Computed values

When Rb4Cd2WO2F10 (space group Pm) is calculated with hybrid DFT (HSE06), the calculated direct band gap is 4.77 eV and the bandgap calculated with spin–orbit coupling (SOC) is 4.67 eV.
When Tl8Mo3O20(SeO4) (space group P1) is calculated with hybrid DFT (HSE06), the calculated direct band gap is 1.61 eV.
We ran hybrid DFT (HSE06) on cubic MgSeO4·3H2O (space group P213, No. 198) and found that its calculated direct band gap is 6.16 eV.
We ran hybrid DFT (HSE06) on TbCuS2 (space group P21/c) (remark: 4f levels left out) and found that its calculated direct band gap is 2.17 eV.
We ran hybrid DFT (HSE06) on delafossite AgScO2 (space group R-3m, No. 166) and found that its calculated direct band gap is 4.16 eV.
When HgMo2Te4 (space group P-3m1) is calculated with hybrid DFT (HSE06), the calculated direct band gap is 1.50 eV.
When β-HfB2O5 is calculated with hybrid DFT (HSE06), the calculated direct band gap is 6.41 eV and the bandgap calculated with spin–orbit coupling (SOC) is 6.27 eV.
When Bi14RuO24 (space group I-4) is calculated with hybrid DFT (HSE06), the calculated direct band gap is 2.73 eV.
We ran hybrid DFT (HSE06) on orthorhombic Ce2ZrO6 (space group Ccce, No. 68) and found that its calculated direct band gap is 3.69 eV.
We ran hybrid DFT (HSE06) on chalcopyrite ZnGeN2 and found that its calculated direct band gap is 3.02 eV, its bandgap calculated with spin–orbit coupling (SOC) is 3.02 eV, its theoretical density is 6.08 g cm⁻³ and its ΔE vs. competing phases is 9 meV per atom. When ZnGeN2 (Pna21) is measured, the band gap is 3.2 eV (powder, diffuse reflectance at room temperature). When ZnGeN2 (orthorhombic, Pna21) is measured, the band gap is 3.3 eV (direct).
We ran hybrid DFT (HSE06) on perovskite YGaO3 and found that its calculated direct band gap is 5.82 eV.
When scheelite-type BaWO4 is calculated with hybrid DFT (HSE06), the calculated direct band gap is 6.35 eV.
When tetragonal LiMg2BeGa3Te8 (space group P-4, No. 81) is calculated with hybrid DFT (HSE06), the calculated direct band gap is 2.34 eV and the bandgap calculated with spin–orbit coupling (SOC) is 2.07 eV.
We ran hybrid DFT (HSE06) on Ga2VO4(AsO4) (space group P3221) and found that its calculated direct band gap is 5.30 eV.
We ran hybrid DFT (HSE06) on orthorhombic Cu3TaTe4 (space group Fmm2, No. 42) and found that its calculated direct band gap is 1.99 eV and its bandgap calculated with spin–orbit coupling (SOC) is 1.42 eV.
We ran hybrid DFT (HSE06) on tetragonal Ca2OTe (space group P4/nmm, No. 129) and found that its calculated direct band gap is 2.77 eV and its bandgap calculated with spin–orbit coupling (SOC) is 2.55 eV.